| crystal | symmetry | system | functional | remark | result | expt. |
|---|---|---|---|---|---|---|
| SrTiO₂Se | Pmm2 | - | SevenNet-0 (machine-learned potential) | - | lowest optical-branch frequency at the BZ center (negative for an imaginary mode) -115.8 1/cm | - |
| Mn₂VNbO₆ | R3 | - | MACE-MPA-0 (machine-learned potential) | not the ground state | lowest optical-branch frequency at the BZ center (negative for an imaginary mode) 30.47 1/cm | - |
| SnPtSe4 | P2/c | - | rev-vdW-DF2 | - | distance from tin to the closest atom in its first coordination shell 2.724 Å; maximum distance from Sn to its first-shell neighbors 2.757 Å | - |
| Co₂Pd | P-3m1 | -0.75% biaxial strain in the (0001) plane | LDA | - | calculated E_g 0.00 eV | - |
| NiRu₂Co | P-6m2 | on the lattice of MoRu2Co | PBEsol | - | magnetic moment 0.21 μ_B/atom | - |
| tetragonal PbTiO₃ | - | +3% uniaxial strain along [110] | LDA | - | calculated E_g 1.55 eV | - |
| CoPt₂NiSi₄ | Pm | -2% biaxial strain in the (010) plane | PBEsol | doubtful: the average over energy may be far from the value at the Fermi level itself, and can even change the other way | N(E) within ~0.2 eV of E_F 0.283 states/eV per atom | - |
| ZrWSe₂Te₂ | P3m1 | - | PBE | doubtful: it includes the strain energy of another functional's geometry | E_f -0.51 eV atom⁻¹ | - |
| Pd₂Ag₇Cu₃Sn₄ | Pm | -3.6% uniaxial strain along [001] | PBEsol | - | calculated E_g 0.00 eV | - |
| SnO₂ | P4₂/nmc | - | HSEsol | - | calculated E_g (direct) 2.487 eV | SnO2 (P42/mnm): band gap 3.6 eV (300 K, optical) |
| LaYO₃ | P3m1 | - | revPBE | - | volume per atom 15.5 Å3/atom | - |
| Cd₂HgZn₃S₆ | P3m1 | - | MACE-MPA-0+D3(BJ) (machine-learned potential) | - | volume per atom 22.4 Å3/atom | - |
| CeYCo₄Si₄ | C2/m | +2% biaxial strain in the (001) plane | rVV10 | doubtful | N(E) within ~0.2 eV of E_F 0.780 states/eV per atom | - |
| LaCu₂InO₄ | C2/m | -1% biaxial strain in the (001) plane | PBE | - | lowest optical-branch frequency at the BZ center (negative for an imaginary mode) 70.26 1/cm | - |
| Pb4SiIBr3 | P-43m | on the lattice of Ca4SiIBr3 | rSCAN | - | calculated E_g 0.00 eV | - |
| NiAs-type BaO | P6₃/mmc | -1% biaxial strain in the (0001) plane | GW (G₀W₀@PBEsol) | - | calculated E_g 3.71 eV | unstrained BaO (rocksalt, Fm-3m): band gap 4.0 eV |
| Fe3Si | Pm-3m | - | PBEsol | - | magnetic moment 1.51 μ_B/atom | Fe3Si (Fm-3m): saturation moment per atom 1.2 μB (saturation magnetization) |
| SnSi₇C₈ | P3m1 | -1% uniaxial strain along [0001] | GFN1-xTB (tight binding) | - | volume per atom 11.4 Å3/atom | - |
| ScInAlN₃ | P3m1 | - | GW (G₀W₀@PBE) | - | calculated E_g 2.92 eV | - |
| Si₃Ge₂Sn | Imm2 | -2.4% biaxial strain in the (001) plane | PBEsol | - | volume per atom 22.3 Å3/atom | - |
| Ba₃HfTi₂O₉ | P4/mmm | - | rSCAN | - | effective mass of electrons 0.72 m_e | - |
| WO₃ | P1 | - | BLYP | - | calculated E_g 2.63 eV | WO3 (P21/c): band gap 2.8 eV (approximate) |
| Si₂GeN₄ | P2₁/m | +1.2% shear strain between [100] and [010] | PBE | - | avg. NN distance r_NN 1.758 Å; distance from nitrogen to the closest atom in its first coordination shell 1.741 Å; maximum distance from N to its first-shell neighbors 1.866 Å | - |
| TiMnN | I-4m2 | - | MACE-MPA-0 (machine-learned potential) | - | E_f -0.82 eV atom⁻¹ | - |
| Mg2SnGeO6 | R3 | - | PBEsol0 | - | calculated E_g 4.94 eV | - |
| CoNiCu | P3m1 | +0.75% biaxial strain in the (10-10) plane | LDA | - | c-axis length 6.071 Å; density ρ 9.639 g/cm^3; avg. NN distance r_NN 2.411 Å; distance from nickel to the closest atom in its first coordination shell 2.402 Å; maximum distance from Ni to its first-shell neighbors 2.496 Å; out-of-plane strain normal to (10-10) -0.605 % | - |
| GaAl5As6 | Cm | - | r2SCAN | - | calculated E_g 1.51 eV | - |
| RuCoNiSi₆ | I4mm | - | PBE | - | N(E) within ~0.2 eV of E_F 0.399 states/eV per atom | - |
| YCl3 | P63/m | - | PBEsol | - | lowest optical-branch frequency at the BZ center (negative for an imaginary mode) 105.3 1/cm; average electronic part of the relative permittivity 4.015; static refractive index n(0) averaged over directions 2.004; birefringence (n_e − n_o) 0.090 | - |
| GeSi₇ | R3m | - | GFN1-xTB (tight binding) | - | calculated E_g (direct) 1.105 eV | - |
| Ga₂PSb | P-4m2 | on the lattice of In2PSb | SevenNet-0 (machine-learned potential) | - | incompressibility 9 GPa | - |
| Ge₅Si | P3m1 | at 0.5 GPa | GFN1-xTB (tight binding) | - | lowest optical-branch frequency at the BZ center (negative for an imaginary mode) 47.69 1/cm | - |